Computed values

* Hf3S4Se2, sheet: WC hole mass (harmonic mean over directions) 0.210 m_e
* monoclinic C4 Sr1 Zr1 (C2/m): DFT (PBEsol) lowest optical phonon at the zone centre (negative if imaginary) 105.3 cm⁻¹
* Mo2S3Te, sheet: GLLB-SC mean electron effective mass 0.47 m_e
* CdCl2-type NiI2: DFT (r2SCAN) (remark: not the ground state) net magnetic moment 0.67 μB/atom
* rhombohedral Hf1 O4 Si1 (R-3m): DFT (PBE) formation energy -3.09 eV/atom; vs lab value: Hf1 O4 Si1 (hafnon (zircon structure), I41/amd): formation enthalpy = -2050.6 kJ/mol (298 K, drop solution calorimetry)
* tetragonal Ga1 Ge1 Sb1 Se4 (I-4m2), at a pressure of 6 GPa: DFT-LDA lattice constant a 5.351 Å, lattice constant c 10.29 Å, density 6.534 g/cm³, mean distance to the nearest neighbour 2.602 Å, shortest distance from Ge to its first shell of neighbours 2.634 Å, longest distance from Ge to its first shell of neighbours 2.681 Å
* GaAlBN3 (Cm): r2SCAN+D3(BJ) calculated band gap 1.96 eV
* Cd1 I2, 2D form, biaxial in-plane strain ε = -1.5%: DFT (PBEsol) electron affinity 3.81 eV
* CdHgBe3Se5 (Imm2), -1.2% uniaxial strain along [100]: vdW-DF2 mean electron effective mass 0.15 m_e
* trigonal Mo1 N2 V1 (P-3m1), (0001)-plane biaxial strain: -1.2%: revTPSS density of states within about 0.2 eV of the Fermi level 0.459 states/eV per atom, mean Fermi velocity 5.080 10⁵ m/s
* cubic Mo1 O2 (Fm-3m): WC net magnetic moment 0.67 μB/atom
* trigonal In1 N3 Sc2 (P-3m1): DFT (PBE) (remark: doubtful: it includes the strain energy of another functional's geometry) formation energy -1.13 eV/atom
* tetragonal Cd4 O4 P1 Y1 (P4/mmm): DFT (PBE) elastic constant C33 134.4 GPa, elastic constant C44 29.45 GPa, Poisson's ratio (Hill average) 0.322, longitudinal speed of sound in a polycrystal 4.645 km/s, transverse speed of sound in a polycrystal 2.382 km/s, elastic Debye temperature 309.4 K
* cubic Cd1 I3 K1 (Pm-3m), at a pressure of 2 GPa: CHGNet 0.3.0 (machine-learned potential) lowest optical phonon at the zone centre (negative if imaginary) -50.04 cm⁻¹
* t-ZrO2, ε_[110] = +2%, uniaxial: DFT (PBEsol) volume 11.2 Å³/atom; vs lab value: unstrained ZrO2 (P42/nmc): volume = 11.13 Å³/atom (diffraction)
* trigonal Pb2 Se1 Te1 (P3m1): DFT (PBEsol) lowest optical phonon at the zone centre (negative if imaginary) 28.27 cm⁻¹
* trigonal S3 Se1 Ti2 (P3m1): DFT-LDA (remark: doubtful) density of states within about 0.2 eV of the Fermi level 0.277 states/eV per atom
* monoclinic Ge1 S1 Se1 Sn1 (Pm): GW (G0W0@PBEsol) calculated band gap 0.84 eV
* Co5PtNi4 (P3m1): DFT (PBEsol) density of states within about 0.2 eV of the Fermi level 1.048 states/eV per atom, spin polarisation near the Fermi level -68.54 %, largest spin moment on one atom 1.760 μB
* orthorhombic Si1 Sn1 (Fmmm): rSCAN lowest optical phonon at the zone centre (negative if imaginary) 73.48 cm⁻¹
* elpasolite Cs2NaBiF6 (Fm-3m): PET-MAD-S 1.6 (machine-learned potential) volume 19.1 Å³/atom; vs lab value: volume = 19.40 Å³/atom (diffraction)
* tetragonal Dy2 O2 Te1 (I4/mmm): DFT (PBE) lattice constant a 3.951 Å, lattice constant c 12.69 Å, density 8.123 g/cm³, mean distance to the nearest neighbour 2.502 Å; vs lab value: a = 3.921, c = 12.39 Å (powder X-ray diffraction)
* cubic H6 Li1 Na1 Si1 (F-43m), ε_[111] = +1%, uniaxial: HSE06@PBE calculated smallest direct gap 2.892 eV
* tetragonal O6 Sn1 Sr2 Zr1 (I4/m): DFT (PBEsol) mean electron effective mass 0.52 m_e
* monoclinic O5 Sn1 W1 (Pm), applied [001]–[010] shear of +1.5%: PET-OMAD-S+D3(BJ) (machine-learned potential) (remark: doubtful: the cells may differ in a second way, such as a distortion that only some of them made, so their differences needn't come from the stated change) energy relative to the unstrained cell -1.185 meV/atom
* BPO4 (C2): MS2 calculated band gap 4.23 eV
* HfWO4 (P4/mmm), +1.5% uniaxial strain along [001], other dimensions held: DFT (PBE) density of states within about 0.2 eV of the Fermi level 0.780 states/eV per atom
* rhombohedral Cs4 Hf1 I12 Sn1 (R-3m): MACE-MPA-0 (machine-learned potential) formation energy -1.27 eV/atom
* LaBiFe2O6 (R3): MACE-MPA-0 (machine-learned potential) bulk modulus 117 GPa
* Ga3Al2As4Sb (R3m): r2SCAN+D4 hole mass (harmonic mean over directions) 0.178 m_e
* PbSi5C6 (P31m): HSE06@PBE calculated smallest direct gap 3.490 eV
* hexagonal Co4 In1 Tl1 (P-6m2): DFT-LDA lattice constant a 4.277 Å, lattice constant c 5.030 Å, density 11.57 g/cm³, mean distance to the nearest neighbour 2.462 Å, shortest distance from Co to its first shell of neighbours 2.447 Å, longest distance from Co to its first shell of neighbours 2.786 Å